Computed values

Measurements on PbSnO3 (Fd-3m) find a volume of 15.39 Å³/atom (diffraction). cubic perovskite lead metastannate (Pm-3m) was studied in LDA, where its cell volume per atom equals 13 A^3/atom.

ditantalum pentoxide (Ta2O5) (Cmmm) (uniaxial strain ε = -0.8% along [001]) was studied in PET-OMat-S+D3(BJ) (machine-learned potential), where its total energy per atom referenced to zero strain equals 2.003 meV atom⁻¹ and its uniaxial stress (+ tensile, − compressive) equals -5.764 GPa.

Within PBEsol, Sr2Ti2Sb2OF2 (I4/mmm) (same cell size and shape as Sr2Ti2As2OF2) is found to have a density of electronic states g(E) within roughly 0.2 eV on either side of the Fermi level of 0.388 states/eV per atom.

Within PBE, ordered In0.5Ga0.5P (Cm) is found to have an E_f of -0.3 eV/atom.

L12 ZrIr3 (Pm-3m) was studied in PBE, where its density of electronic states g(E) within roughly 0.2 eV on either side of the Fermi level equals 0.710 states/eV per atom, its average electron speed at the Fermi level equals 4.979 10⁵ m/s, its isotropic shear modulus μ (Hill approximation) equals 152.2 GPa, its VRH Young's modulus equals 384.8 GPa, its elastic stiffness c11 equals 406.8 GPa and its elastic stiffness c12 equals 203.6 GPa.

Rb4GaVF12 (P-3m1) (+3% strain along [0001], no Poisson relaxation) was studied in HSE06, where its calculated band gap equals 2.9 eV.

Ba2CrMnO6 (Fm-3m) was studied in PBE+U, where its highest spin moment of any atom equals 2.970 Bohr magnetons.

HfWTi2O8 (P-4m2) ((110)-plane biaxial strain: +3%, cell clamped out of plane) was studied in PBE, where its highest spin moment of any atom equals 0.505 Bohr magnetons, its total energy per atom referenced to zero strain equals 19.51 meV atom⁻¹ and its mean biaxial stress (tension positive) equals 8.584 GPa.

Within WC, MgInAlO4 (R3m) ((0001)-plane biaxial strain: +1.6%, cell clamped out of plane) is found to have a calculated band gap of 2.3 eV.

Within HSE06@PBE, Hg2ZnS3 (C2) is found to have a calculated Eg^dir of 2.196 eV.

Experimentally, MgAg2Cd (Fm-3m) has a volume of 18.29 Å³/atom (diffraction). MgAg2Cd (Fm-3m) was studied in PBEsol, where its cell volume per atom equals 18 A^3/atom.

InGaNSb (R3m) (+0.8% (0001) biaxial strain) was studied in PBE, where its density of electronic states g(E) within roughly 0.2 eV on either side of the Fermi level equals 0.219 states/eV per atom.

Within MACE-MPA-0 (machine-learned potential), LuTlSeTe (R3m) is found to have a cell volume per atom of 32 A^3/atom.

Within MACE-MPA-0 (machine-learned potential), ordered Ga1.5Al0.5O3 (Cm) (+0.5% (100) biaxial strain) is found to have a total energy per atom referenced to zero strain of 0.389 meV atom⁻¹ and a mean biaxial stress (tension positive) of 1.176 GPa.

strontium aluminum tantalate (Sr2AlTaO6) (P4/mmm) (uniaxial strain ε = +0.5% along [100]) was studied in PBEsol, where its cell volume per atom equals 12 A^3/atom.

SbSe3 (P4/mmm) was studied in PBE+D3(BJ), where its lowest ω_opt(Γ) (< 0 if imaginary) equals 39.47 1/cm.

Pb2InVO6 (Pmm2) (-1% biaxial strain in the (001) plane) was studied in rev-vdW-DF2, where its lattice parameter along the a axis equals 3.747 Å, its b-axis lattice constant equals 7.535 Å, its c equals 5.179 Å, its mass per unit volume equals 7.678 g/cm^3, its mean NN distance equals 1.976 Å and its shortest bond length from O to its first coordination sphere equals 1.662 Å.

Within PBEsol, AgCu2AuSn2 (I4mm) is found to have a density of electronic states g(E) within roughly 0.2 eV on either side of the Fermi level of 0.314 states/eV per atom, a polarization-averaged intraband plasma energy of 7.038 eV, a Drude plasma frequency for light polarized in the basal plane of 7.639 eV, a c-axis Drude plasma frequency of 5.646 eV, a direction-averaged ρλ of 10.89 10⁻¹⁶ Ω m² and a ρ0λ within the basal plane of 9.441 10⁻¹⁶ Ω m².

Within SevenNet-l3i5+D3(BJ) (machine-learned potential), TiSn2S3Se3 (P3m1) (uniaxial strain ε = -2.4% along [1-100]) is found to have a total energy per atom referenced to zero strain of 3.756 meV atom⁻¹ and a uniaxial stress (+ tensile, − compressive) of -2.211 GPa.

HFeSe2 (P-1) was studied in PW91, where its density of electronic states g(E) within roughly 0.4 eV on either side of the Fermi level equals 0.696 states/eV per atom and its highest spin moment of any atom equals 0.627 Bohr magnetons.

La2Au4AgAl (R-3m) was studied in LDA (VWN), where its calculated band gap equals 0.0 eV.

CrTi4NbN6 (P-3m1) was studied in HSE06, where its magnetic moment equals 0.2 μB/atom.

Within PBE+D3(BJ), Bi2Sb2Se3Te3 (R3m) (uniaxial strain ε = -1% along [11-20]) (remark: doubtful: the gap is so narrow that the bands may be inverted) is found to have a hole conductivity effective mass (directional harmonic mean) of 0.166 m0.

Mg2NiCd2Zn (F222) (uniaxial strain ε = +1% along [100]) was studied in vdW-DF2, where its density of electronic states g(E) within roughly 0.4 eV on either side of the Fermi level equals 0.339 states/eV per atom, its total energy per atom referenced to zero strain equals 0.311 meV atom⁻¹ and its uniaxial stress (+ tensile, − compressive) equals 0.569 GPa.

Within r2SCAN, Y2VPO8 (I-4m2) (-1% (001) biaxial strain) is found to have a calculated Eg^dir of 3.370 eV.

CuAu-ordered AlGaAs2 (P-4m2) (-0.5% uniaxial strain along [100]) was studied in GFN1-xTB (tight binding), where its total energy per atom referenced to zero strain equals 0.141 meV atom⁻¹ and its uniaxial stress (+ tensile, − compressive) equals -0.407 GPa.

In experiments on NiS (P63/mmc), the volume is 13.60 Å³/atom (diffraction). Within CHGNet 0.3.0 (machine-learned potential), α-nickel sulphide is found to have a cell volume per atom of 13 A^3/atom.

Within PET-OMAD-S+D3(BJ) (machine-learned potential), Bi4Te2Se (R-3m) is found to have a cell volume per atom of 30 A^3/atom.

dinickel germanide (Ni2Ge) (P6_3/mmc) (at p = 6 GPa) was studied in PBE+SOC, where its density of electronic states g(E) within roughly 0.2 eV on either side of the Fermi level equals 0.578 states/eV per atom.

GeSi2 (C2/c) (-3.6% (001) biaxial strain) was studied in GFN1-xTB (tight binding), where its total energy per atom referenced to zero strain equals 33.91 meV atom⁻¹ and its mean biaxial stress (tension positive) equals -6.890 GPa.

SrPbTi2O6 (Fm-3m) was studied in PW91 (remark: doubtful), where its hole conductivity effective mass (directional harmonic mean) equals 1.401 m0.

CsRbSnCl6 (F-43m) was studied in HSE06, where its calculated Eg^dir equals 3.937 eV.